{"compound": "Pb3HgSe2Te2", "space_group": "Amm2, #38", "method": "hybrid DFT (HSE06)", "mean atomic volume [Å³/atom]": 32}
{"compound": "Pb5Sn2Se7", "space_group": "Immm, #71", "system": "ordering with Immm symmetry, 29% of pairs unlike", "method": "PET-OMAD-S (machine-learned potential)", "energy per atom referenced to the Immm-ordered phase with 43% unlike pairs [meV atom⁻¹]": 0.554}
{"compound": "Y4Ni2ZnGa", "space_group": "R-3m, #166", "method": "DFT (r2SCAN)", "density ρ [g/cc]": 6.025, "mean nearest-neighbor separation [Å]": 2.998, "lattice constant a [Å]": 4.908, "cell length c [Å]": 24.11, "⟨d⟩ from the Ni site to its 14 NNs [Å]": 3.207}
{"compound": "ScPt2Co", "space_group": "P4/mmm, #123", "method": "PBEsol+DMFT", "largest local d moment surviving at long times in the paramagnet [μB]": 1.301, "maximum equal-time d-shell moment [μB]": 1.730, "m*/m_band": 3.419}
{"compound": "Ru3Ni2Co2", "space_group": "R-3m, #166", "method": "MACE-MPA-0 (machine-learned potential)", "Voigt–Reuss–Hill shear modulus [GPa]": 126.9, "polycrystalline Young's modulus (Hill) [GPa]": 322.3, "second-order elastic constant C11 [GPa]": 438.0, "second-order elastic constant C12 [GPa]": 159.1, "second-order elastic constant C13 [GPa]": 121.3, "second-order elastic constant C33 [GPa]": 422.1}
{"compound": "In3GaN2As2", "space_group": "Pmm2, #25", "method": "DFT-PBEsol", "mean atomic volume [Å³/atom]": 20}
{"compound": "ScMnGe", "space_group": "P4/nmm, #129", "method": "DFT (LDA)", "second-order elastic constant C13 [GPa]": 83.59, "second-order elastic constant C33 [GPa]": 225.1, "second-order elastic constant C44 [GPa]": 64.33, "highest spin moment of any atom [μB]": 1.915, "magneto-crystalline anisotropy energy per atom (positive values indicate an easy axis) [meV atom⁻¹]": 0.131, "E_MCA/V (easy axis positive) [MJ/m³]": 1.361}
{"compound": "Ti3FePdNi3", "space_group": "P4mm, #99", "method": "DFT (r2SCAN)", "net magnetization [μB per atom]": 0.8}
{"compound": "HfZr2TiTe8", "space_group": "P2/m, #10", "method": "rVV10", "mean atomic volume [Å³/atom]": 30}
{"compound": "V5S4Se6", "space_group": "P3m1", "system": "-2.4% uniaxial strain along [1-100]", "method": "r²SCAN+D3(BJ)", "lattice constant a [Å]": 3.210, "cell length c [Å]": 30.35, "density ρ [g/cc]": 5.180, "mean nearest-neighbor separation [Å]": 2.379, "minimum distance from Se to its nearest neighbors [Å]": 2.438, "largest Se–ligand distance in the first coordination shell [Å]": 2.477}
{"compound": "RhAl2", "space_group": "Fm-3m", "method": "hybrid DFT (HSE06)", "mean atomic volume [Å³/atom]": 16}
{"compound": "C2H4O2SSe", "space_group": "Pc, #7", "system": "P = 4.5 GPa", "method": "HSE06+D3(BJ)", "calculated Eg (direct) [eV]": 4.279, "hole effective mass (harmonic mean over directions) [m0]": 1.144}
{"compound": "FeCo2Sn", "space_group": "P4/mmm, #123", "method": "MACE-MPA-0 (machine-learned potential)", "formation energy from the elements [eV atom⁻¹]": 0.1}
{"compound": "C9H7N5", "space_group": "P-1, #2", "system": "P = 1.5 GPa", "method": "DD-r²SCANH", "calculated Eg (direct) [eV]": 6.101}
{"compound": "Zn4SSe3", "space_group": "Amm2, #38", "system": "uniaxial strain ∥ [010]: -1%", "method": "GLLB-SC", "calculated Eg (direct) [eV]": 2.476}
{"compound": "Al2P4N3As3", "space_group": "Amm2", "system": "on the lattice of Al2B4N3As3", "method": "r²SCAN+D3(BJ)", "DOS within ~0.4 eV of EF [states/eV per atom]": 0.267}
{"compound": "rosiaite (lead metaantimonate)", "system": "uniaxial strain ∥ [1-100]: +1.5%", "method": "DFT (r2SCAN)", "me* [m0]": 0.42}
{"compound": "C10H14O4Pt", "space_group": "P-1, #2", "system": "+1% isotropic strain within the (001) plane", "method": "hybrid DFT (HSE06)", "calculated Eg (direct) [eV]": 3.671}
{"compound": "ScGaWO6", "space_group": "P-31c, #163", "method": "vdW-DF-cx", "remark": "doubtful", "me* [m0]": 0.91}
{"compound": "CdZnTe2", "space_group": "Amm2, #38", "method": "OFR2", "DOS within ~0.2 eV of EF [states/eV per atom]": 0.263, "mean Fermi velocity ⟨vF⟩ [10⁵ m/s]": 5.510}
{"compound": "Ba3InO", "space_group": "Pm-3m", "method": "MACE-MPA-0 (machine-learned potential)", "bulk modulus B0 [GPa]": 32}
{"compound": "potassium bisulfide", "space_group": "Pmm2, #25", "method": "r²SCAN+D3(BJ)", "density ρ [g/cc]": 1.967, "mean nearest-neighbor separation [Å]": 1.876, "lattice constant a [Å]": 4.083, "cell parameter along the b axis [Å]": 4.088, "cell length c [Å]": 3.649, "⟨d⟩ from the K site to its 2 NNs [Å]": 2.945, "measured": "KHS (hexagonal, R-3m): density = 1.69 g/cm³ (298 K)"}
{"compound": "CaAu2Si2", "space_group": "I4/mmm, #139", "method": "DFT (LDA)", "calculated bandgap energy [eV]": 0.0}
{"compound": "YbVO4", "space_group": "I41/amd", "method": "hybrid DFT (HSE06)", "bulk modulus B0 [GPa]": 154, "measured": "bulk modulus = 141 GPa (powder, high-pressure X-ray diffraction in methanol-ethanol)"}
{"compound": "MgZr3C", "space_group": "Pm-3m, #221", "method": "DFT-PBEsol", "bulk modulus B0 [GPa]": 127}
{"compound": "nickel disilicide", "space_group": "Fm-3m, #225", "system": "-0.75% isotropic strain within the (001) plane", "method": "SevenNet-l3i5 (machine-learned potential)", "energy relative to the unstrained structure [meV atom⁻¹]": 0.275, "avg. in-plane stress (+ = tension) [GPa]": -0.429}
{"compound": "MgVBr6", "space_group": "R-3, #148", "system": "-3% isotropic strain within the (0001) plane", "method": "DFT (r2SCAN)", "lattice constant a [Å]": 6.272, "cell length c [Å]": 17.84, "density ρ [g/cc]": 4.546, "mean nearest-neighbor separation [Å]": 2.503, "minimum distance from Mg to its nearest neighbors [Å]": 2.655, "largest Mg–ligand distance in the first coordination shell [Å]": 2.655}
{"compound": "CuGaC4N4", "space_group": "P-43m, #215", "method": "LAK", "calculated bandgap energy [eV]": 3.2}
{"compound": "CdZnSnSe4", "space_group": "I-4", "method": "PET-OMat-S (machine-learned potential)", "second-order elastic constant C44 [GPa]": 22.58, "VRH Poisson's ratio": 0.259, "longitudinal acoustic velocity (polycrystalline average) [km/s]": 3.123, "S-wave velocity of the polycrystalline material [km/s]": 1.781, "θD from elastic constants [K]": 192.9}
{"compound": "C3HITe3", "space_group": "P21/c, #14", "system": "P = 4 GPa", "method": "HSEsol+SOC", "calculated Eg (direct) [eV]": 1.380}
{"compound": "SiSb4Te7", "space_group": "P-3m1, #164", "method": "r²SCAN+rVV10", "bulk modulus B0 [GPa]": 32}
{"compound": "C4H12Br4CuN2", "space_group": "C2/c, #15", "system": "P = 9 GPa", "method": "r²SCAN+D3(BJ)", "remark": "without LO-TO splitting", "top zone-centre optical mode [cm^-1]": 3263}